Compound & Space group & Theory & Remark & ΔE$_f$ [eV/atom] & lab value \\
\hline
In$_3$Te$_2$S & I4/mmm & MACE-MPA-0 (machine-learned potential) & - & -0.32 & - \\
cadmium silicon arsenide (CdSiAs$_2$) & Aem2 & DFT-LDA & - & -0.05 & CdSiAs2 (I-42d): formation enthalpy -74.5 kJ/mol \\
cadmium(II) sulfide (CdS) & P-6m2 & PBE+D3(BJ) & - & -0.42 & CdS (hexagonal, P63mc): formation enthalpy -161.9 kJ/mol \\
FeB-type hafnium monosilicide & - & r2SCAN meta-GGA & doubtful: it includes the strain energy of another functional's geometry & -0.85 & formation enthalpy -34 kcal/mol (298 K, listed as formation energy) \\
YScInN$_3$ & Cmcm & PET-OMat-S+D3(BJ) (machine-learned potential) & - & -1.27 & - \\
PbSi$_3$C$_3$Sn & Cm & rSCAN & doubtful: it includes the strain energy of another functional's geometry & 0.58 & - \\
Bi$_2$SeTe$_2$ & R-3m & RPBE+D3 & doubtful: it includes the strain energy of another functional's geometry & -0.31 & formation enthalpy -102 kJ/mol (at 298 K, by electromotive force measurements) \\
MnPtSb & F-43m & SevenNet-0 (machine-learned potential) & - & -0.38 & - \\
NaCuInS$_3$ & Imm2 & TPSS & doubtful: it includes the strain energy of another functional's geometry & -0.39 & - \\
HfAuGa & P-6m2 & GGA-PBE & - & -0.52 & - \\
NbW$_3$Se$_8$ & Pmm2 & r2SCAN meta-GGA & doubtful: it includes the strain energy of another functional's geometry & -0.66 & - \\
ordered Ge$_{0.2}$Si$_{0.8}$C & I-4 & MS2 & doubtful: it includes the strain energy of another functional's geometry & -0.16 & - \\
Ti$_4$Ta$_3$VC$_8$ & C2/m & r2SCAN+rVV10 & doubtful: it includes the strain energy of another functional's geometry & -0.92 & - \\
HgGeNP & P-6m2 & DFT-LDA & doubtful: it includes the strain energy of another functional's geometry & 1.02 & - \\
BP$_2$N & Pmm2 & r2SCAN meta-GGA & doubtful: it includes the strain energy of another functional's geometry & 0.37 & - \\
YInGaAs3 & C2/m & GGA-PBE & - & -0.41 & - \\
PbSnAs$_2$ & R3m & PBE+D3(BJ) & - & 0.09 & - \\
HfZr$_5$N$_6$ & P-6m2 & optB88-vdW & doubtful: it includes the strain energy of another functional's geometry & -1.98 & - \\
LuSc$_6$AlN$_8$ & Pmm2 & GGA-PBE & - & -1.76 & - \\
CrGa$_2$O$_4$ & Fd-3m & r2SCAN meta-GGA & not the ground state; doubtful: it includes the strain energy of another functional's geometry & -1.89 & - \\
ZrSiCSn & P3m1 & GGA-PBE & - & 0.06 & - \\
TaNb5N6 & Cm & PET-MAD-S 1.6 (machine-learned potential) & - & -1.34 & - \\
alpha-tungsten disilicide & - & r2SCAN meta-GGA & doubtful: it includes the strain energy of another functional's geometry & -0.31 & formation enthalpy -91.8 kJ/mol \\
Cd$_6$SSe$_2$Te$_3$ & P3m1 & PET-OMat-S (machine-learned potential) & - & -0.52 & - \\